When RbF (Fm-3m) is measured, the volume is 22.43 Å³/atom (diffraction). Within PBE, rock-salt rubidium fluoride (space group Fm-3m) is found to have a volume of 23.7 Å³ per atom.